Computed values

compound & symmetry & system & theory & remark & result & experiment \\
\hline
LiMoN$_{2}$ & R3m & (01$\bar{1}$8) face & DFT (r2SCAN) & - & surface energy 0.92 J/m² & - \\
L11 NiCu & - & j: 0.0, double counting: fixed, bands: pbesol, kelvin: 600 & PBEsol+DMFT at 600 K with J = 0 eV and a fixed double counting & - & magnetic ions' share of the states at the poorer edge of the gap by DMFT, taken as 0 if there is no gap or a wide band sets it 0.00 % & - \\
Ca2Al7 & C2/m & - & DFT (r2SCAN) & - & formation energy -0.18 eV per atom & - \\
LiMgH$_{3}$ & R3c & - & DFT (r2SCAN) & - & net magnetic moment 0.00 μB per atom & - \\
CdZn$_{3}$Se$_{4}$ & P$\bar{4}$3m & - & hybrid DFT (HSE06) & - & computed least direct gap 2.04 eV; computed band gap with spin-orbit coupling 1.90 eV; density 5.28 g/cm³; energy above competing phases 13 meV/atom & CdZn3Se4 (alloy, F-43m): band gap = 2.46 eV (film, 15 K, photoluminescence) \\
BaMg$_{2}$O$_{3}$ & Cmc2$_{1}$ & - & hybrid DFT (HSE06) & - & computed band gap 5.09 eV & - \\
ScCuAl & Amm2 & - & DFT (r2SCAN) & - & shear modulus 67 GPa; Young's modulus 167 GPa & - \\
Cd$_{2}$Si$_{2}$Sb$_{3}$P & C2 & - & hybrid DFT (HSE06) & - & volume 27.7 Å³ per atom & - \\
TaNiSi & Pnma & - & the RPA on formation and cohesion (on r2SCAN's orbitals) & - & cohesive energy by the RPA 6.23 eV per atom; formation energy by the RPA -0.636 eV per atom & - \\
ZrPdPb & P6$_{3}$/mmc & (10$\bar{1}$1) face & DFT (r2SCAN) & perhaps lowered by a distortion & surface energy 1.13 J/m² & - \\
Li2Mn3O7 & P-1 & - & r2SCAN+U & the magnetic order is undecided & net magnetic moment 0.75 μB per atom & - \\
ZnV$_{3}$O$_{7}$ & Pnma & - & r2SCANh & the magnetic order is undecided & largest atomic moment 0.72 μB; magnetisation 0.26 T; lead of parallel spins over the best other order 0.6 meV per magnetic atom & - \\
Chevrel-phase NaMo$_{6}$Se$_{8}$ & - & - & DFT (PBEsol) & - & density 6.73 g/cm³; states at Fermi level 0.62 per eV per atom & - \\
Pt5Ga2Al & Pbam & - & DFT (r2SCAN) & - & bulk modulus 209 GPa & - \\
CaZnSi$_{2}$O$_{6}$ clinopyroxene & - & - & DD-RSH-CAM with spin-orbit coupling & - & computed excess of the least direct gap over the band gap by DD-RSH-CAM 0.23 eV & - \\
Li$_{4}$AgF$_{5}$ & R$\bar{3}$m & - & AFQMC on cohesion (with the RPA's size correction) & - & cohesive energy by AFQMC 4.11 eV per atom; share of the cohesive energy that comes from correlation 28.2 % & - \\
Al$_{6}$Ge$_{5}$ & R$\bar{3}$c & - & evGW0 & - & computed band gap 0.87 eV & - \\
Gd$_{2}$IrHg & P4/mmm & (110) face & r2SCAN+rVV10 & - & surface energy 1.14 J/m² & - \\
CsNa$_{2}$F$_{3}$ & Immm & - & hybrid DFT (HSE06) & - & computed band gap 7.78 eV & - \\
ScHf$_{4}$TaGe$_{4}$ & P4/m & (110) face & DFT (r2SCAN) & - & surface energy 1.76 J/m² & - \\
Ba$_{3}$HfNb$_{4}$O$_{15}$ & P4bm & - & r2SCAN+rVV10 & - & shear modulus 83 GPa; Young's modulus 209 GPa & - \\
NaCaP & P$\bar{6}$2m & - & derived from r2SCAN and from AFQMC on cohesion (with the RPA's size correction) & - & cohesive energy by AFQMC per volume 0.1348 eV/Å³ & - \\
CaPd$_{2}$Si$_{2}$ & I4/mmm & - & DFT (r2SCAN) & - & volume 17.4 Å³ per atom & - \\
tetragonal strontium molybdate(VI) & - & - & the RPA on formation and cohesion (on r2SCAN's orbitals) & - & formation energy by the RPA -2.65 eV per atom; cohesive energy by the RPA 5.60 eV per atom & formation enthalpy = -370 kcal/mol, or -2.67 eV/atom (298 K) \\
Co$_{2}$CuGe$_{2}$ & P3m1 & (01$\bar{1}$2) face & DFT (r2SCAN) & - & surface energy 1.45 J/m² & - \\
Mn$_{7}$GaN$_{2}$ & P4/mmm & - & DFT (r2SCAN) & - & density 6.43 g/cm³; energy above competing phases 3 meV/atom; cohesive energy 3.86 eV/atom; states at Fermi level 0.45 per eV per atom & - \\
Fe32O35 & P1 & - & r2SCAN+U & - & density 5.55 g/cm³; energy above competing phases 47 meV/atom & - \\
Pd4InSi & Pnma & (210) surface & DFT (PBEsol) & - & work function 4.80 eV & - \\
BaScO$_{3}$ & Pm$\bar{3}$m & (110) face & DFT (r2SCAN) & - & work function 5.69 eV & - \\
Li$_{2}$CaO$_{2}$ & P$\bar{3}$m1 & - & r2SCAN+rVV10 & - & bulk modulus 101 GPa & - \\
Hf$_{2}$CoAs & P2$_{1}$/m & - & DFT (r2SCAN) & - & net magnetic moment 0.00 μB per atom & - \\
Cs$_{4}$InI$_{5}$ & P4 & (120) face & r2SCAN+rVV10 & - & surface energy 0.21 J/m² & - \\